Simulation summary

Cd₃SSnTe₃ (Cm), same cell size and shape as Pb₃SnTe₃S / DFT (LDA) / calculated bandgap 0.32 eV
MoReTe4 (P-6m2) / vdW-DF-cx / spin polarization ratio near the Fermi energy 12.44 % / maximum site-projected spin moment 0.349 Bohr magnetons
AlCu₂InS₂Se₂ (P1), at p = 3 GPa / DFT-PBEsol / hole effective mass mh* harmonically averaged over directions 0.397 m_0
Cu₇Fe (I4/mmm) / DFT-HSE06 / average DOS within approximately ±0.2 eV of the Fermi level 0.193 states/eV per atom / spin polarization ratio near the Fermi energy 8.86 % / maximum site-projected spin moment 3.481 Bohr magnetons
Fe₂MnNi₂Pd (Pmmm), at p = 3 GPa / DFT-r2SCAN / net spin moment 0.00 μB per atom
GaOSe (P1) / DFT-PBEsol (remark: doubtful: the k-mesh, or the interpolation on it, may be too coarse) / compression modulus 61 GPa
body-centered cubic Ge (Im-3m) / MACE-MPA-0 (machine-learned potential) / atomic volume 19.6 Å³ per atom [expt.: Ge (Fd-3m): volume 22.64 Å³/atom (298 K, diffraction)]
CuLiMgSSiTe₃ (P1) / DFT-PBEsol / photon energy at which the absorption coefficient reaches 10 μm⁻¹ 1.932 eV / optical reflectance for 589 nm light 30.91 % / refractive index at a wavelength of 589 nm 3.353 / imaginary refractive index (589 nm) 0.680 / refractive index at a wavelength of 193 nm 1.746 / imaginary refractive index (193 nm) 2.227
Al₂C₃Ti₅ (R-3m) / DFT-HSE06 / average DOS within approximately ±0.2 eV of the Fermi level 0.231 states/eV per atom
Al₂C₂Hf (P3m1) / PET-OMat-S (machine-learned potential) / atomic volume 13.2 Å³ per atom
Cd₂O₄Si (I4/mmm) / DFT-PBEsol / compression modulus 195 GPa [expt.: Cd2O4Si (Fddd): bulk modulus 119.2 GPa (single crystal, 298 K, single-crystal X-ray diffraction in a diamond-anvil cell to 9.51 GPa)]
BaFe₄LaO₇ (I-4) / DFT-PBEsol / maximum site-projected spin moment 3.599 Bohr magnetons